Calculated properties

B20 CoSi (P213)
functional: revPBE
calculated band gap: 0.00 eV

orthorhombic LiYZr2O6 (Amm2)
functional: PBE0@PBE
calculated smallest direct gap: 6.189 eV

hexagonal ordered GaTe0.5S0.5 (P-6m2), biaxially strained by +0.75% in the (0001) plane
functional: PBE+D3(BJ)
strain normal to the (0001) plane: -0.509 %

SbO2 (P42/mnm)
functional: DFT-r2SCAN
remark: doubtful
energy relative to the C2/c structure: 274.2 meV/atom

Ag2HgI4 (I-4)
functional: DFT-r2SCAN
calculated smallest direct gap: 1.555 eV
expt.: Ag2HgI4 (I-4): band gap = 2.45 eV (nanostructure, diffuse reflectance)

monoclinic ordered PdTe0.5Se1.5 (P2_1), uniaxial strain ∥ [001]: -1%
functional: DFT-PBE
calculated band gap: 0.00 eV

cubic Laves phase CaAl2, P = 0.5 GPa
functional: vdW-DF-cx
density of states within about 0.2 eV of the Fermi level: 0.470 states/eV per atom

rhombohedral ordered CdS0.6Se0.4 (R3m), biaxially strained by -1.5% in the (11-20) plane
functional: PBE+D3
mean electron mass: 0.10 m_e

YGaTl (P-62m)
functional: SevenNet-l3i5 (machine-learned potential)
lowest optical phonon at the zone centre (negative if imaginary): 34.58 cm⁻¹

ZrTe2, 2D sheet, isotropic in-plane strain of +1.5%
functional: DFT-PBEsol
work function: 4.94 eV

trigonal LuYO3 (P3m1), biaxially strained by -1% in the (0001) plane
functional: DFT-PBE
volume: 13.3 Å³/atom

orthorhombic HfTiGe2Si2 (F222)
functional: LAK
remark: doubtful: it includes the strain energy of another functional's geometry
energy of formation: -0.28 eV/atom

tetragonal SnO, biaxially strained by +0.8% in the (001) plane
functional: revPBE+D3(BJ)
remark: doubtful: the gap is so narrow that the bands may be crossed or inverted
calculated smallest direct gap: 1.736 eV
expt.: unstrained SnO (P4/nmm): smallest direct gap = 2.27 eV

trigonal Zn3S2Se (P3m1)
functional: DFT-PBEsol
remark: without LO-TO splitting
top optical phonon: 332 cm-1

orthorhombic PtNiSi2 (Pmn2_1), biaxially strained by +4.5% in the (010) plane
functional: MACE-MPA-0 (machine-learned potential)
volume: 14.5 Å³/atom

cubic NiSi2 (Fm-3m), uniaxial strain ∥ [001]: +3%
functional: PET-MAD-S 1.6 (machine-learned potential)
energy relative to the unstrained cell: 6.119 meV/atom
uniaxial stress, positive in tension: 4.891 GPa

Ca2AgBiO4 (Pmc21)
functional: MACE-MPA-0 (machine-learned potential)
remark: without LO-TO splitting
top optical phonon: 496 cm-1

monoclinic ZrMoS4 (P2/m), P = 8 GPa
functional: GFN1-xTB (tight binding)
remark: doubtful: it relaxed to a cell whose proportions differ from the given one's by over 8%
volume: 17.3 Å³/atom

hexagonal SiC (P6_3/mmc), P = 4 GPa
functional: GFN1-xTB (tight binding)
volume: 13.5 Å³/atom
expt.: SiC (R3m) at ambient pressure: volume = 10.33 Å³/atom (diffraction)

NaCl-type ScSe
functional: DFT (LDA)
bulk modulus: 99 GPa

tetragonal Bi2O2S (I4/mmm), lattice parameters set to Bi2O2Se values
functional: DFT-PBEsol
mean electron mass: 0.18 m_e

cubic BaTiO3
functional: DFT (LDA)
Poisson's ratio (Hill average): 0.235
longitudinal speed of sound in a polycrystal: 7.576 km/s
transverse speed of sound in a polycrystal: 4.458 km/s
elastic Debye temperature: 636.5 K
expt.: BaTiO3 (P4mm): longitudinal speed of sound = 5.65 km/s (293 K, sample density 5.5 g/cm3), transverse speed of sound = 3160 m/s, or 3.16 km/s (298 K, poled ceramic, constant D (piezoelectrically stiffened)); BaTiO3 (tetragonal, P4mm): Poisson's ratio = 0.332 (polycrystal, 293 K)

tetragonal Ca2TiMoO6 (P4/mmm)
functional: PET-OMat-S (machine-learned potential)
volume: 12.4 Å³/atom

α-quartz GeO2 (P3_121)
functional: GLLB-SC
calculated band gap: 6.46 eV
expt.: band gap = 6.6 eV (hexagonal, quartz type)

WNbS4 (P-6m2), +1% biaxial strain in the (0001) plane, other dimensions held
functional: DFT-PBE
density of states within about 0.2 eV of the Fermi level: 0.426 states/eV per atom

β′-AgZn (Pm-3m), -0.5% uniaxial strain along [111]
functional: DFT-PBE
lattice constant a: 3.182 Å
density: 8.930 g/cm³
mean distance to the nearest neighbour: 2.743 Å
shortest distance from Ag to its first shell of neighbours: 2.743 Å
longest distance from Ag to its first shell of neighbours: 2.760 Å
mean transverse strain: 0.165 %
expt.: unstrained AgZn (β', cP2, Pm-3m): a = 3.16 Å

ZrSnTe4, 2D sheet
functional: DFT-PBE
work function: 5.28 eV

fcc Ti
functional: DFT-r2SCAN
density of states within about 0.2 eV of the Fermi level: 1.552 states/eV per atom
mean Fermi velocity: 3.513 10⁵ m/s

monoclinic ScSb3SeTe5 (Cm)
functional: MACE-MPA-0+D3(BJ) (machine-learned potential)
remark: doubtful: it relaxed to a cell whose proportions differ from the given one's by over 8%
energy of formation: -0.38 eV/atom

rhombohedral Lu2O3 (R-3c)
functional: DFT-PBEsol
static permittivity: 15.1
expt.: Lu2O3 (Ia-3): static permittivity = 12.9 (polycrystal, 298 K)

monoclinic MoCrSb4 (P2/m)
functional: PET-OMat-S (machine-learned potential)
volume: 23.4 Å³/atom

rhombohedral HfSi3C4 (R3m)
functional: DFT-PBEsol
energy of formation: -0.11 eV/atom